Calculated properties

Crystal; Symmetry; System; experiment; Functional; Remark; Result
monoclinic Hf5TaC6; C2/m; -; -; DFT-r2SCAN; -; DOS within ~0.4 eV of EF 0.153 states/eV per atom
cubic Nb3In; Pm-3n; Al_In, 1 in 8; -; DFT-r2SCAN; -; DOS within ~0.4 eV of EF 1.228 states/eV per atom
trigonal CoPdSb2(10-10) slab; P-3m1; 10.3 Å film; -; DFT-HSE06; -; vacuum work function 4.7 eV
monoclinic In3Al2P5(100) slab; C2; 9.0 Å film; -; MS0; doubtful: it includes the strain energy of another functional's geometry; specific surface energy 1.6 J/m^2
Hf3Cr3As2P; P-6; -; -; DFT-r2SCAN; -; ΔHf -0.7 eV atom⁻¹
Zr2NbSi2; P4/mbm; Mn substituting for Nb, 1 in 6; -; PET-OMat-S (machine-learned potential); -; substitution energy E_sub 1.0 eV
orthorhombic Ba2SrAg(100) slab; Pnma; 12.7 Å film; -; mBEEF; doubtful: it includes the strain energy of another functional's geometry; specific surface energy 0.4 J/m^2
monoclinic Ga7PAs6; Cm; neutral V_Ga (site 4 of 7), 42-atom cell; -; SOGGA; -; "calculated largest gap near EF 0.547 eV; calculated energy gap between occupied and unoccupied states 0.000 eV"
ZnN6; C2; Tl substituting for Zn, 1 in 4; -; DFT-PBEsol; -; substitution energy E_sub 2.3 eV
triclinic CdBiAsO5; P-1; -; -; mTASK; -; average electron effective mass 1.17 m₀
ScGe2; Cmcm; (100) surface, 7.7 Å film; bulk ScGe2 (Cmcm): band gap = 0 eV (a metal, no gap); DFT-PBEsol; -; calculated band gap 0.0 eV
MgFe2; P63/mmc; (10-10) surface, 8.3 Å film; -; DFT-HSE06; -; "DOS within ~0.2 eV of EF 0.271 states/eV per atom; spin polarisation in the vicinity of the Fermi level 16.95 %; maximum local spin moment 3.159 μB"
tetragonal CsRbH2Cl4; I422; -; -; r2SCAN+SOC; -; average electron effective mass 0.44 m₀
Sc3Se; P1; neutral C interstitial, 32-atom cell; -; SOGGA; -; DOS within ~0.4 eV of EF 1.085 states/eV per atom
monoclinic Ge10SnSi3C2; Cm; -; -; DFT-r2SCAN; -; calculated band gap 0.0 eV
cubic TiRuRhIn(110) slab; F-43m; 8.8 Å film; -; DFT-PBEsol; -; vacuum work function 4.5 eV